Simulation summary

At the r²SCAN level, Bi₅Fe₂O₁₂ in C2/m, #12 shows an E_form of -1.27 eV atom⁻¹. At the r²SCAN, harmonic level, YTiNi in P4/nmm, #129 shows a r2SCAN-calculated lowest optical vibrational frequency at Γ (minus sign for imaginary modes) of 97 cm⁻¹, a highest optical phonon frequency at the Gamma point calculated with r2SCAN without LO/TO splitting of 275 cm⁻¹, a softest cell-doubling zone-boundary phonon in r2SCAN (imaginary frequencies given as negative) of 48 cm⁻¹, a frequency of the most unstable phonon mode from r2SCAN (negative, or 0 if all modes are stable) of 0 cm⁻¹, a r²SCAN maximum phonon frequency ω_max of 284 cm⁻¹ and a phonon DOS centroid (r2SCAN) of 165 cm⁻¹. According to r²SCAN, the (321) surface of La4As3 in I-43d has a surface energy per unit area of 0.95 J m⁻². At the r²SCAN level, V₁₅P₆₄S in C2, #5 shows a largest atom-resolved magnetic moment of 1.70 μB and a saturation magnetisation μ_0M_s of 0.03 T. According to r²SCAN+rVV10, CoNi₇Si₈ in P1̄, #2 has a cell volume per atom of 11.8 Å^3/atom. According to r²SCAN+rVV10, fluorite-type PtGa₂ has a B_0 of 141 GPa. According to r²SCAN+rVV10, Rb₂WO₄ in C2/m, #12 has a modulus of rigidity (G) of 10 GPa and a Young's modulus of 28 GPa. According to r²SCAN, a neutral In vacancy in TlSe-type TlInS2 in I4/mcm (In-rich) has a ΔE_f of 3.90 eV. According to r²SCAN, BiAl(BO₃)₂ in C2, #5 has a density ρ of 4.35 g/cc, an E_hull (compound itself excluded from the hull) of 26 meV atom⁻¹ and a cohesive energy of 5.99 eV atom⁻¹. According to an optimally tuned hybrid (PBE-based, with a spin-orbit correction), Cu₃PSe₃S in Cm, #8 has a calculated difference between the minimum direct gap and the fundamental gap with the optimally tuned hybrid functional of 0.11 eV. According to r²SCAN+rVV10, h-BN in P6₃/mmc, #194 has a modulus of rigidity (G) of 100 GPa and a Young's modulus of 245 GPa. When BN (P63/mmc) is measured, the Young's modulus is 35 GPa (hexagonal, ceramic, hot-pressed, perpendicular to pressing direction). When BN (zincblende, F-43m) is measured, the shear modulus is 410 GPa (ceramic, resonance ultrasound spectroscopy with micromechanics correction). According to HSE, Ba₅Nb₂O₁₀ in Cmc2₁, #36 has a cell volume per atom of 17.2 Å^3/atom. At the LDA level, Sn₂Te₂Se in R3̄m, #166 shows a cell volume per atom of 27.9 Å^3/atom. At the HSE level, MgZnTe2 in P3m1 shows a cell volume per atom of 31.4 Å^3/atom. According to r²SCAN, PdCu₂Zn₅ in I4/mmm, #139 has a magnetic moment of 0.00 Bohr magnetons per atom. At the r²SCAN level, the CsAu₃Ga₂ (100) surface in Pnma, #62 shows a surface energy per unit area of 0.48 J m⁻².